Simulation summary

crystal  symmetry  system  theory  remark  result  measured
CaSrTi<sub>2</sub>O<sub>6</sub>  P4/mmm, No. 123  -  DFT-r2SCAN  -  mean atomic volume 11.7 Å^3/atom  -
W<sub>3</sub>MoTe<sub>8</sub>  P-6m2, No. 187  -1.2% uniaxial strain along [11-20]  DFT-PBE  doubtful  conduction-band effective mass 0.49 mₑ  -
C14 TiMn<sub>2</sub>  -  -1% biaxial strain in the (0001) plane  DFT (LDA)  -  mean atomic volume 11.7 Å^3/atom  unstrained TiMn2 (P63/mmc): volume = 13.27 Å³/atom (diffraction)
InAl<sub>3</sub>P<sub>4</sub>  R3m, No. 160  -0.75% biaxial strain in the (10-10) plane  PET-MAD-S 1.6+D3(BJ) (machine-learned potential)  -  mean atomic volume 21.3 Å^3/atom  -
Bi2FeAlO6  R3  -  PET-OMat-S (machine-learned potential)  not the ground state  mean atomic volume 12.1 Å^3/atom  -
SrZrZn<sub>4</sub>Sb<sub>4</sub>  P2/m, No. 10  -  DFT-PBE  -  D(E) averaged from about 0.2 eV below to about 0.2 eV above E<sub>F</sub> 0.452 states/eV per atom  -
CoIn<sub>3</sub>  P4<sub>2</sub>/mnm, No. 136  -  DFT-PBEsol  -  calculated bandgap 0.00 eV  -
Mo<sub>2</sub>SSe<sub>3</sub>  P3m1, No. 156  -  PBE0@PBE  -  calculated lowest direct bandgap 2.123 eV  -
AsNiO3  R-3c  -  MACE-MPA-0 (machine-learned potential)  not the ground state; doubtful: it relaxed to a cell whose proportions differ from the given one's by over 8%  mean atomic volume 11.4 Å^3/atom  -
VFeP<sub>2</sub>O<sub>8</sub>  P2<sub>1</sub>/m, No. 11  -  DFT-r2SCAN  -  total magnetic moment per atom 0.25 μB per atom  -
Si<sub>3</sub>As<sub>4</sub>  P-43m, No. 215  on the lattice of Ge3As4  DFT-PBE  -  conduction-band effective mass 0.34 mₑ  -
PdCuNiSn  F-43m, No. 216  at 5 GPa  DFT-PBE  -  D(E) averaged from about 0.2 eV below to about 0.2 eV above E<sub>F</sub> 0.500 states/eV per atom; average Fermi velocity 7.041 10⁵ m/s  -
Sn<sub>2</sub>SiGe<sub>3</sub>  Cm, No. 8  +0.5% uniaxial strain along [010]  PET-OMAD-S (machine-learned potential)  -  E(ε) − E(0) 0.141 meV/atom; stress along the uniaxial loading direction (positive for tension) 0.350 GPa  -
CaGe  Cmcm  -  DFT-PBE  -  calculated bandgap 0.00 eV  -
Fe<sub>7</sub>Pt  Cmmm, No. 65  -  PET-OMat-S (machine-learned potential)  -  lowest ω<sub>opt</sub>(Γ) (< 0 if imaginary) -36.04 1/cm  -
Ge3Si3N8  C2  +1.6% uniaxial strain along [001]  DFT-PBEsol  -  maximum first-shell bond length around germanium 1.868 angstrom; average lateral strain -0.578 %  -
TiSiC<sub>2</sub>  Cm, No. 8  -2.4% biaxial strain in the (001) plane  DFT-PBE  -  mean atomic volume 11.5 Å^3/atom  -
Y<sub>3</sub>Sc<sub>2</sub>InN<sub>6</sub>  P2/m, No. 10  +1.5% uniaxial strain along [100], other dimensions held  DFT-PBE  -  directional harmonic mean hole mass ⟨1/m<sub>h</sub>*⟩⁻¹ 0.487 mₑ; E(ε) − E(0) 2.826 meV/atom; stress along the uniaxial loading direction (positive for tension) 4.464 GPa  -
MoAsF  R3m, No. 160  +0.75% uniaxial strain along [1-100]  PBE+D3(BJ)  -  mean atomic volume 16.0 Å^3/atom  -
Pb<sub>3</sub>ZrNb<sub>2</sub>O<sub>9</sub>  Cmmm, No. 65  +2.4% biaxial strain in the (001) plane  DFT-r2SCAN  -  D(E) averaged from about 0.4 eV below to about 0.4 eV above E<sub>F</sub> 0.322 states/eV per atom; average in-plane stress (tensile positive) 7.882 GPa  -
GeSc2S2Te2  I-4m2  -  PW91  -  calculated bandgap 0.20 eV  -
WCo<sub>3</sub>PtPd<sub>3</sub>  P-4m2, No. 115  -  DFT-PBEsol  -  D(E) averaged from about 0.2 eV below to about 0.2 eV above E<sub>F</sub> 0.860 states/eV per atom; spin polarization around the Fermi energy -51.94 %; largest single-site spin moment (m<sub>max</sub>) 1.132 Bohr magnetons  -
In<sub>6</sub>P<sub>5</sub>As  C222, No. 21  +2.4% biaxial strain in the (001) plane  GFN1-xTB (tight binding)  -  E(ε) − E(0) 6.767 meV/atom; average in-plane stress (tensile positive) 1.674 GPa  -
NaCdC<sub>12</sub>  P6/mmm, No. 191  -  DFT-PBE  doubtful: it relaxed to a cell whose proportions differ from the given one's by over 8%  mean atomic volume 14.3 Å^3/atom  -